Q: What does DFT-PBEsol give for Sr2TiSnO6 (P4/mmm) (at 3 GPa)?
A: The volume is 12 Å³ per atom.

Q: What does DFT-PBEsol give for PbH2 (Pnma)?
A: The density is 7.383 g/cm³, the mean distance to the nearest neighbour is 1.985 Å, the lattice constant a is 5.224 Å, the lattice constant b is 4.138 Å, the lattice constant c is 8.708 Å and the mean distance from the Pb site to its 9 nearest neighbours is 2.730 Å.

Task: estimate the SCAN result for HfTi3N4 (Cmmm).
Answer: density of states within about 0.2 eV of the Fermi level 0.404 states/eV per atom

Task: estimate the DFT-PBEsol result for SnZn2SeTe2 (Cm) (remark: doubtful: the gap is so narrow that the bands may be crossed or inverted).
Answer: computed band gap 0.1 eV

Q: What does DFT-PBEsol give for Sc2InAl3Mg3O12 (Cm) (+1.5% biaxial strain in the (001) plane, other dimensions held)?
A: The energy relative to the unstrained cell is 5.434 meV/atom and the mean in-plane stress, positive in tension is 5.547 GPa.

Q: What does DFT-PBE give for RhRu3 (P-6m2)?
A: The elastic Debye temperature is 510.1 K.

Task: estimate the PBE+U result for CrVBaO4 (Pmmn).
Answer: volume 14 Å³ per atom

Q: What does HSE06@PBE give for Ta2O5 (Cmmm) (+1.5% uniaxial strain along [100])?
A: The computed band gap is 3.9 eV.
Measurements on unstrained Ta2O5 (phase not stated) find a band gap of 4.0 eV (approximate).

Q: What does DFT-PBEsol give for Na8Ti3SnO12 (C2) (at 8 GPa)?
A: The lattice constant a is 5.264 Å, the lattice constant b is 9.123 Å, the lattice constant c is 10.61 Å, the density is 4.220 g/cm³, the mean distance to the nearest neighbour is 2.054 Å and the shortest distance from Na to its first shell of neighbours is 2.174 Å.

Task: estimate the DFT-PBEsol result for W2MoPd3Si3 (I4mm).
Answer: formation energy -0.1 eV per atom

Q: What does DFT-PBE give for Fe13Lu3C2 (P6/mmm)?
A: The volume is 13 Å³ per atom.

Task: estimate the DFT (LDA) result for simple cubic germanium.
Answer: bulk modulus 78 GPa
Experiment gives Ge (diamond, Fd-3m) a bulk modulus of 77.2 GPa (298 K).

Task: estimate the DFT-PBEsol result for SnCoCuAg (F-43m).
Answer: volume 15 Å³ per atom

Q: What does AM05 give for spinel Ni3O4 (remark: doubtful)?
A: The magnetic moment is 0.0 μB per atom.

Task: estimate the DFT-PBE result for Ga3As2Sb (P3m1) (ε_biax = -1% in the (0001) plane).
Answer: volume 25 Å³ per atom

Q: What does GW (G₀W₀@PBE) give for sphalerite-type cadmium telluride (ε_biax = +1.5% in the (001) plane)?
A: The computed band gap is 1.2 eV.
When unstrained CdTe (zinc blende, F-43m) is measured, the band gap is 1.5 eV.

Q: What does HSE06@PBE give for W2Ba3O9 (R-3c)?
A: The computed smallest direct gap is 5.309 eV.

Task: estimate the DFT-PBEsol result for CoPd4PtSi3 (Pm).
Answer: mean distance from the Co site to its 11 nearest neighbours 2.681 Å

Q: What does PET-MAD-S 1.6 (machine-learned potential) give for TaLiS3 (R3c)?
A: The formation energy is -1.2 eV per atom.

Task: estimate the PBE+SOC result for an atomically thin sheet of SnSSe (biaxial in-plane strain ε = +1.5%).
Answer: computed band gap 0.9 eV

Task: estimate the DFT-PBEsol result for GeSi2O6 (C2).
Answer: volume 13 Å³ per atom

Task: estimate the DFT-PBEsol result for ScInAl2O6 (R3) (+2% biaxial strain in the (11-20) plane).
Answer: computed smallest direct gap 3.466 eV

Task: estimate the PET-MAD-S 1.6+D3(BJ) (machine-learned potential) result for ordered In0.8Al0.2Sb (R3m).
Answer: formation energy -0.2 eV per atom

Q: What does DFT (LDA) give for Ge2Ga2Te5 (P-3m1) (+1.2% biaxial strain in the (0001) plane) (remark: doubtful)?
A: The density of states within about 0.2 eV of the Fermi level is 0.362 states/eV per atom and the energy relative to the unstrained cell is 2.001 meV/atom.

Task: estimate the PBE+D3(BJ) result for Mg2AsBr (R3m).
Answer: volume 28 Å³ per atom

Q: What does DFT-r2SCAN give for Zn4ZrSrSb4 (P2/m)?
A: The density of states within about 0.2 eV of the Fermi level is 0.423 states/eV per atom.

Q: What does PET-MAD-S 1.6 (machine-learned potential) give for Sb2S2Te (I4/mmm) (remark: without LO-TO splitting)?
A: The highest zone-center phonon is 291 cm⁻¹.

Q: What does PET-OMat-S (machine-learned potential) give for Zr2Si3C3Sn2 (R3m)?
A: The formation energy is 0.2 eV per atom.

Q: What does DFT-PBE give for ZB indium phosphide?
A: The volume is 26 Å³ per atom.
When InP (F-43m) is measured, the volume is 25.03 Å³/atom (diffraction).

Q: What does DFT-PBE give for zinc-blende GaSb (F-43m) (on the lattice of AlSb) (remark: without LO-TO splitting)?
A: The highest zone-center phonon is 207 cm⁻¹.
Experiment gives unstrained GaSb (zinc blende, F-43m) a highest zone-centre phonon of 225.6 cm⁻¹ (Raman scattering).

Q: What does PBE+U give for Zn12GdBe (Fm-3c)?
A: The lattice constant a is 12.00 Å.

Q: What does DFT-r2SCAN give for GaSc2N3 (Immm) (at 10 GPa)?
A: The volume is 10 Å³ per atom.